DFT results

GGA-PBE run on C2HfTa [P4/mmm, No. 123], 1 + 1 superlattice finished: volume = 11.6 Å³/atom
GGA-PBE run on NaCl-type calcium selenide finished: hole mass (harmonic mean over directions) = 0.403 m_e, shear modulus (Hill average) = 32.35 GPa, Young's modulus (Hill average) = 79.22 GPa, elastic constant C11 = 104.7 GPa, elastic constant C12 = 19.58 GPa
r2SCAN meta-GGA run on I4K3Na [Pm-3m, No. 221] (remark: doubtful: it includes the strain energy of another functional's geometry) finished: energy of mixing from NaI and KI in the Fm-3m structure = 23.30 meV/atom
PET-OMAD-S (machine-learned potential) run on wurtzite zinc sulfide finished: mean lattice thermal conductivity at 300 K = 40.25 W/(m K), lattice thermal conductivity across the c axis at 300 K = 40.60 W/(m K), lattice thermal conductivity along the c axis at 300 K = 39.54 W/(m K), mean lattice thermal conductivity at 300 K with a single isotope of each element = 45.67 W/(m K) [lab value: ZnS (F-43m): thermal conductivity = 27 W/(m K) (m-ZnS grade); ZnS (cubic, F-43m): thermal conductivity = 27 W/(m K) (single crystal, undoped); ZnS (wurtzite, P63mc): thermal conductivity = 27 W/(m K) (in the basal plane)]
PW91 run on SiTa [Pm-3m, No. 221] finished: density of states within about 0.2 eV of the Fermi level = 0.794 states/eV per atom, Drude plasma energy (mean over directions) = 6.491 eV, resistivity times mean free path, ρλ (mean over directions) = 6.989 10⁻¹⁶ Ω m²
GGA-PBEsol run on kotulskite (PdTe) [P63/mmc] finished: volume = 21.0 Å³/atom [lab value: volume = 21.17 Å³/atom (diffraction)]
DFT-LDA run on W (tungsten), +2% biaxial strain in the (111) plane, other dimensions held finished: resistivity times mean free path, ρλ (in the basal plane) = 8.147 10⁻¹⁶ Ω m², resistivity times mean free path, ρλ (along c) = 7.862 10⁻¹⁶ Ω m², energy relative to the unstrained cell = 27.81 meV/atom, mean in-plane stress, positive in tension = 13.97 GPa
GGA-PBEsol run on Cu2NbTi [P-6m2, No. 187] finished: formation energy = 0.17 eV/atom
GGA-PBEsol run on cubic Laves phase Al2Sc finished: Poisson's ratio (Hill average) = 0.183, longitudinal speed of sound in a polycrystal = 7.899 km/s, transverse speed of sound in a polycrystal = 4.921 km/s, elastic Debye temperature = 618.4 K
DFT-LDA run on InKSe2 [I4/mcm, No. 140] (remark: without LO-TO splitting) finished: highest zone-center phonon = 237 cm-1
GGA-PBEsol run on rock-salt MgS [Fm-3m] finished: calculated band gap = 2.73 eV
GGA-PBEsol run on Ag2Ge2Sr [I4/mmm, No. 139] finished: volume = 20.8 Å³/atom [lab value: volume = 21.49 Å³/atom (diffraction)]
GFN1-xTB (tight binding) run on Al4As3P [I-42m, No. 121] finished: bulk modulus = 68 GPa
HSE06@PBE run on vacancy-ordered double perovskite Cs2PtCl6 [Fm-3m] finished: calculated smallest direct gap = 3.377 eV [lab value: optical gap = 2.16 eV (powder)]
GGA-PBEsol run on CaCu5 [P6/mmm, No. 191] finished: density of states within about 0.2 eV of the Fermi level = 0.425 states/eV per atom, Drude plasma energy (mean over directions) = 6.578 eV, Drude plasma energy (in the basal plane) = 5.744 eV, Drude plasma energy (along c) = 7.989 eV, resistivity times mean free path, ρλ (mean over directions) = 9.151 10⁻¹⁶ Ω m², resistivity times mean free path, ρλ (in the basal plane) = 11.29 10⁻¹⁶ Ω m²
GGA-PBE run on CN2Ti2V [P3m1, No. 156] (remark: doubtful: it includes the strain energy of another functional's geometry) finished: formation energy = -1.32 eV/atom
revPBE run on InN2Sc [R-3m, No. 166] finished: formation energy = -0.62 eV/atom
BLYP run on B2 cobalt aluminide, +1.5% biaxial strain in the (111) plane finished: resistivity times mean free path, ρλ (in the basal plane) = 16.91 10⁻¹⁶ Ω m², resistivity times mean free path, ρλ (along c) = 17.28 10⁻¹⁶ Ω m², energy relative to the unstrained cell = 5.711 meV/atom, mean in-plane stress, positive in tension = 5.059 GPa
GGA-PBEsol run on CN2NbTa2 [P-6m2, No. 187] finished: resistivity times mean free path, ρλ (in the basal plane) = 10.49 10⁻¹⁶ Ω m², resistivity times mean free path, ρλ (along c) = 37.36 10⁻¹⁶ Ω m², Poisson's ratio (Hill average) = 0.232, longitudinal speed of sound in a polycrystal = 7.027 km/s, transverse speed of sound in a polycrystal = 4.150 km/s, elastic Debye temperature = 618.7 K
r2SCAN meta-GGA run on AlB2-type yttrium diboride [P6/mmm, No. 191], -1.2% biaxial strain in the (0001) plane finished: volume = 11.9 Å³/atom [lab value: unstrained YB2 (P6/mmm): volume = 12.12 Å³/atom (diffraction)]
GGA-PBEsol run on Ga2Y [P6/mmm, No. 191] finished: volume = 20.2 Å³/atom [lab value: volume = 21.05 Å³/atom (diffraction)]
GGA-PBEsol run on AlCu [P63/mmc, No. 194] finished: density of states within about 0.2 eV of the Fermi level = 0.398 states/eV per atom, mean Fermi velocity = 10.17 10⁵ m/s
HSE06@PBE run on AlBP2 [P3m1, No. 156], -1% biaxial strain in the (11-20) plane finished: calculated smallest direct gap = 2.025 eV
GGA-PBEsol run on CaSb2Zn2 [P-3m1, No. 164], at 1 GPa finished: volume = 24.3 Å³/atom [lab value: CaSb2Zn2 (P-3m1) at ambient pressure: volume = 25.50 Å³/atom (diffraction)]